Calculated properties

| compound | symmetry | system | functional | result | experiment |
|---|---|---|---|---|---|
| ScMg6In3B8 | P-6m2 | - | r2SCAN meta-GGA | crystallographic density Dx 4.15 g/cm3; formation energy with respect to competing phases 30 meV per atom; cohesive energy Ec 4.20 eV per atom; D(EF) 0.25 per eV per atom | - |
| Li2BeSbH | R3m | - | HSE06 hybrid DFT | calculated minimum direct energy gap 3.01 eV; crystallographic density Dx 3.17 g/cm3; formation energy with respect to competing phases 60 meV per atom | - |
| ZrPdP | Pnma | - | PBEsol, Reuss's bound at 300 K | PBEsol Reuss bulk modulus KR at room temperature 178.3 GPa | - |
| InVO4 | Cmm2 | non-spin-polarized | r2SCAN+rVV10 | volume per atom 12 Å^3/atom | InVO4 (Cmcm): volume = 13.53 Å³/atom (diffraction) |
| WMo2Te2O15 | Cc | no spin | r2SCAN meta-GGA | volume per atom 12 Å^3/atom | - |
| Tl3SeCl | Cmcm | - | r2SCAN+rVV10 | magnetization M 0.0 μB per atom | - |
| Cs3InGa2S6 | C2/c | - | a learned potential, harmonic, on a structure that the potential relaxed and DFT didn't | lowest Γ-point optical phonon frequency from a machine-learned potential (negative if imaginary) 24 cm⁻¹; ML-potential frequency of the top Gamma-point phonon excluding the LO shift 384 cm⁻¹; lowest cell-doubling zone-boundary phonon frequency (MLIP, imaginary modes shown as negative) 12 cm⁻¹; frequency of the most unstable phonon mode with a machine-learned interatomic potential (negative, or 0 if all modes are stable) 0 cm⁻¹; maximum phonon frequency (machine-learning potential) 387 cm⁻¹; average phonon frequency from a machine-learning interatomic potential 168 cm⁻¹ | - |
| Sc2B2N | R-3m | - | r2SCAN meta-GGA | magnetization M 0.0 μB per atom | - |
| RbP4O6Br | P6/mmm | - | r2SCAN+rVV10 | volume per atom 16 Å^3/atom | - |
| HfGeTe | P4/nmm | - | r2SCAN+rVV10 | crystallographic density Dx 9.90 g/cm3; formation energy with respect to competing phases 18 meV per atom; cohesive energy Ec 5.19 eV per atom; D(EF) 0.12 per eV per atom | density = 9.88 g/cm³ (tetragonal, X-ray density) |
| NaGaS2 | C2/c | - | a learned potential, harmonic, on a structure that the potential relaxed and DFT didn't | lowest Γ-point optical phonon frequency from a machine-learned potential (negative if imaginary) -48 cm⁻¹; ML-potential frequency of the top Gamma-point phonon excluding the LO shift 414 cm⁻¹; lowest cell-doubling zone-boundary phonon frequency (MLIP, imaginary modes shown as negative) -48 cm⁻¹; frequency of the most unstable phonon mode with a machine-learned interatomic potential (negative, or 0 if all modes are stable) -48 cm⁻¹; maximum phonon frequency (machine-learning potential) 423 cm⁻¹ | - |
| Ba2TiS4 | Pnma | - | HSE06 hybrid DFT | calculated minimum direct energy gap 2.95 eV | - |
| Cs3Mg2Cl7 | I4/mmm | - | r2SCAN+rVV10 | magnetization M 0.0 μB per atom | - |
| SrGa2 | P6/mmm | - | GGA-PBEsol | bulk resistivity at room temperature 31 uOhm cm | - |
| LiNbO3-type ZnSnO3 | R3c | - | a calculation of effective masses (r2SCAN on HSE06's structure, without spin-orbit coupling) | mh* along the lightest direction 2.76 m_0; highest hole effective mass in any crystal direction 6.20 m_0; energy separation to the next band at the valence band maximum 0.00 eV; r2SCAN minimum direct CB1–CB2 splitting near the CBM 4.44 eV; smallest energy separation to the next band among states near the valence band maximum 0.00 eV | - |
| LiBa2AuO4 | P4/mmm | - | r2SCAN meta-GGA | volume per atom 16 Å^3/atom | - |